Computed values

- MoRh₄ [I4/mmm, tetragonal]: r²SCAN a 2.708 Å, c-axis length 19.18 Å, volumetric mass density 11.98 g/cm3, mean nearest-neighbour (NN) spacing 2.680 Å, average bond length from Mo to its 12 closest atoms 2.703 Å
- Ra2CaWO6 [Fm-3m]: r²SCAN a 8.520 Å, volumetric mass density 8.291 g/cm3, mean nearest-neighbour (NN) spacing 2.192 Å, shortest interatomic contact 1.938 Å
- AsRhSr [P6₃/mmc, hexagonal], Ba substituting for Sr (Ba_Sr), on 1 of 8 sublattice sites: r²SCAN a 4.189 Å, c-axis length 9.240 Å, average bond length at the dopant site (12 nearest neighbors) 3.375 Å, ΔV_atom/V_atom 1.265 %
- AgFNiO₄S [P-1, triclinic]: r²SCAN a 5.441 Å, b lattice parameter 5.526 Å, c-axis length 7.181 Å
- CsNa₂SbSe₄ [I-42m, tetragonal], P substituting for Se (P_Se), on 1 of 16 sublattice sites: HSE a 7.687 Å, c-axis length 9.339 Å, average distance from the dopant site to its nearest neighbor 2.442 Å, ΔV_atom/V_atom 0.066 %
- SnO2 [Fd-3m]: r²SCAN a 8.944 Å, volumetric mass density 5.596 g/cm3, mean nearest-neighbour (NN) spacing 2.100 Å, shortest interatomic contact 2.100 Å [observed: SnO2 (P42/mnm): density = 6.99 g/cm³]
- H₆K₃Re [Fm-3m, cubic]: r²SCAN a 8.531 Å
- AlInLa [Pnma, orthorhombic], Tl substituting for In (Tl_In), 12.5% Tl doping: r²SCAN a 7.640 Å, b lattice parameter 4.665 Å, c-axis length 8.822 Å, average bond length at the dopant site (4 nearest neighbors) 2.923 Å, ΔV_atom/V_atom 0.078 %
- AgCdLaP₂ [P3m1, trigonal], Ni substituting for Ag (Ni_Ag), on 1 of 9 sublattice sites: r²SCAN a 4.278 Å, c-axis length 7.057 Å, average bond length at the dopant site (7 nearest neighbors) 2.840 Å, ΔV_atom/V_atom -0.760 %
- ZrNb3Al2C2 [P3m1]: r²SCAN a 3.150 Å, c-axis length 14.13 Å, volumetric mass density 6.122 g/cm3, mean nearest-neighbour (NN) spacing 2.373 Å, shortest interatomic contact 2.188 Å
- Cu3AlTe4 [P-43m], Sn substituting for Al, 1 in 4: r²SCAN a 5.851 Å, average bond length at the dopant site (10 nearest neighbors) 2.895 Å, ΔV_atom/V_atom 1.131 %
- ZrMnFeP2 [I-4m2], Sc substituting for Zr, 1 in 5: r²SCAN a 3.780 Å, c-axis length 9.010 Å, average bond length at the dopant site (16 nearest neighbors) 2.929 Å, ΔV_atom/V_atom 0.055 %
- SSeW [Pnma, orthorhombic]: r2SCAN+D3(BJ) a 12.89 Å, b lattice parameter 3.231 Å, c-axis length 5.585 Å
- As₂Ba₃Ca₃P₄ [P-62m, hexagonal]: r²SCAN a 8.072 Å, c-axis length 6.300 Å
- trivanadium tetrasulfide (V₃S₄) [P6₃/m, hexagonal]: r²SCAN a 9.089 Å, c-axis length 3.234 Å [observed: a = 9.104, c = 3.297 Å (170 K, diffraction)]
- AlCuNiZr [F-43m, cubic]: GGA-PBEsol a 6.109 Å
- NOSb [Cc, monoclinic]: r²SCAN a 7.794 Å, b lattice parameter 7.839 Å, c-axis length 5.265 Å, volumetric mass density 4.175 g/cm3, mean nearest-neighbour (NN) spacing 1.937 Å, average bond length from Sb to its 4 closest atoms 1.940 Å
- AuBa₄Rh₂Zn [P-6m2, hexagonal]: r²SCAN a 4.552 Å, c-axis length 16.98 Å, volumetric mass density 5.547 g/cm3, mean nearest-neighbour (NN) spacing 2.981 Å, shortest interatomic contact 2.628 Å
- AsCaN [P2₁/m, monoclinic]: r²SCAN a 5.050 Å, b lattice parameter 3.945 Å, c-axis length 5.579 Å
- PtRu₃ [P6₃/mmc, hexagonal]: r²SCAN a 5.449 Å, c-axis length 4.326 Å
- Co₂Mn₅ [C2/c, monoclinic]: GGA-PBEsol a 10.70 Å, b lattice parameter 4.261 Å, c-axis length 6.241 Å, volumetric mass density 9.191 g/cm3, mean nearest-neighbour (NN) spacing 2.367 Å, interaxial angle β in the conventional cell 94.33 °
- Cd2Zn2STe3 [Amm2], Sb substituting for Te (site 2 of 2), 1 in 12: r²SCAN a 4.318 Å, b lattice parameter 8.633 Å, c-axis length 12.52 Å, average bond length at the dopant site (4 nearest neighbors) 2.671 Å, ΔV_atom/V_atom -0.343 %
- Heusler AlCo₂Ti, Ta substituting for Co (Ta_Co), 6.25% Ta doping: GGA-PBEsol a 5.805 Å, average bond length at the dopant site (8 nearest neighbors) 2.590 Å, ΔV_atom/V_atom 2.277 %
- TiAl3-type Pt₃V, Hf substituting for vanadium (Hf_V), on 1 of 9 sublattice sites: r²SCAN a 3.877 Å, c-axis length 7.934 Å, average bond length at the dopant site (12 nearest neighbors) 2.799 Å, ΔV_atom/V_atom 1.169 %